First-principles data

A (100)-oriented surface of Co2Cu5 [C2/m] (8.2 Å thin film) was studied in HSE12s, where its WF equals 4.25 eV.

Within PBEsol+DMFT, a sheet of CuClI [C2/m] (2 layers) is found to have a maximum dynamically screened moment of a d shell in the paramagnetic state of 0.025 μB, a highest instantaneous on-site magnetic moment of the d electrons of 0.333 μB and a quasiparticle mass enhancement of 1.004.

Hf2TiC2 [C2/m] was studied in r2SCAN, where its near-Fermi-level density of states (DOS, window half-width ≈ 0.2 eV) equals 0.342 states/eV per atom.

Hf2Cr3Mn [R-3m] was studied in r2SCAN-L, where its near-Fermi-level density of states (DOS, window half-width ≈ 0.4 eV) equals 0.816 states/eV per atom.

A (101)-oriented surface of Nb4Ir5Zn [P4/mmm] (8.5 Å thin film) was studied in vdW-DF3-opt1, where its WF equals 4.46 eV.

Within PBEsol, CoNiCu2 [P-6m2] is found to have an elastic constant C12 of 167.3 GPa, an elastic constant C13 of 108.4 GPa, an elastic constant C33 of 348.3 GPa, an elastic constant C44 of 55.98 GPa, a highest spin moment of any atom of 1.609 μB and a Poisson's ratio (Hill) of 0.328.

The N(S) defect (next to 4 Cd) in MgCd4S2Se3 [Cm] (1 of 6 replaced) was studied in HSE06, where its energy of substitution equals 4.79 eV.

Within r2SCAN, BaMg2P2O8 [P-3] is found to have an E_f of -2.94 eV/atom.

Within SCAN+rVV10, Mn substituting for Ir (10-fold site) in ZrIrSn [P-62c] (1 in 12) is found to have a near-Fermi-level density of states (DOS, window half-width ≈ 0.4 eV) of 0.391 states/eV per atom.

Within r2SCAN, the C(N) defect in YZr4N4 [I4/m] (1 of 16 replaced) is found to have a near-Fermi-level density of states (DOS, window half-width ≈ 0.4 eV) of 0.322 states/eV per atom.

The Si(Al)⁰ defect (3-fold site) in Hf2Al2Si2C5 [R3m] (44-atom cell, μi = μi(pure element)) was studied in PBEsol, where its E_form equals 1.24 eV.

Within WC, a (110)-oriented surface of Pt [I4/mmm] (21.3 Å thin film) is found to have a near-Fermi-level density of states (DOS, window half-width ≈ 0.2 eV) of 1.200 states/eV per atom.

The Va(Hg)⁰ defect in HgO [C2/c] (supercell of 36 atoms, under mercury-rich conditions) was studied in LDA (remark: doubtful: it includes the strain energy of another functional's geometry), where its E_form equals 2.18 eV.

A (10-10)-oriented surface of Li4BaBi2 [R-3m] (5.6 Å thin film) was studied in HSE12 (remark: doubtful: the cells may differ in a second way, such as a distortion that only some of them made, so their differences needn't come from the stated change), where its electron affinity χ equals 2.31 eV.

A (11-20)-oriented surface of BaSrBiAt [R3m] (10.0 Å thin film) was studied in PBEsol, where its surface energy σ equals 0.49 J m-2.

V2W3N5 [P-6m2] was studied in rev-vdW-DF2, where its near-Fermi-level density of states (DOS, window half-width ≈ 0.4 eV) equals 0.396 states/eV per atom.

Within rVV10, Ni substituting for V in TiVCl6 [C2/m] (1 in 4) is found to have a net spin magnetisation per cell of 1 μB and a highest spin moment of any atom of 2.079 μB.

Within PBEsol, a (110)-oriented surface of Y3AgZn2 [P4/mmm] (7.5 Å thin film) is found to have a surface energy σ of 1.18 J m-2.

A (100)-oriented surface of CoVO4 [C2/m] (5.5 Å thin film) was studied in BEEF-vdW, where its E_vac − E_VBM equals 7.50 eV.

Within r2SCAN, K2Na2PbO4 [C2/m] is found to have an electron effective mass of 0.39 m_0.

A (100)-oriented surface of BeCd3Te4 [I-42m] (9.4 Å thin film) was studied in HSEsol, where its theoretical VBM–CBM gap equals 1.31 eV.

Within HSE12, a (110)-oriented surface of Ti3ZnAl [Cmcm] (7.6 Å thin film) is found to have a WF of 3.57 eV.

Within r2SCAN+rVV10, a (001)-oriented surface of Rh3Ni2CuAl6 [C2/m] (18.7 Å thin film) is found to have a surface energy σ of 1.94 J m-2.

Within HSE06, Sr4BiBr5 [C2/m] is found to have a theoretical direct band gap of 1.925 eV.

Within HSE06, the N(i)⁰ defect in Pt2SnBi [P-6m2] (supercell size: 32 atoms) is found to have a near-Fermi-level density of states (DOS, window half-width ≈ 0.4 eV) of 0.332 states/eV per atom.

Within HSE06, the Rh(Ti) defect in ilmenite-type NiTiO3 (1 of 8 replaced) (remark: not the ground state; doubtful) is found to have a theoretical largest energy gap near the Fermi level of 1.983 eV, a theoretical HOMO-LUMO gap of 1.093 eV, a net spin magnetisation per cell of 15 μB and a highest spin moment of any atom of 1.715 μB.

Within BEEF-vdW, PtCu8 [I4/mmm] is found to have a near-Fermi-level density of states (DOS, window half-width ≈ 0.4 eV) of 0.289 states/eV per atom.

Within PBEsol, BaMgCu2 [R-3m] is found to have an E_f of -0.03 eV/atom.

Within r2SCAN, Ba3TaTi2O9 [P-3m1] is found to have an E_f of -3.37 eV/atom.

LiMnCl3 [R-3] was studied in SevenNet-0 (machine-learned potential), where its bulk modulus K equals 18 GPa.

Within HSE06, the (101) surface of Sc3Ru2Pt [P4/mmm] (12.2 Å film) is found to have a theoretical VBM–CBM gap of 0.00 eV.

YbBi2O4I [P4/mmm] was studied in r2SCAN, where its lattice parameter a equals 3.891 Å and its lattice constant c equals 9.714 Å. As measured, it has a = 3.866, c = 9.505 Å (tetragonal P4/mmm, 30 K, time-of-flight neutron powder diffraction).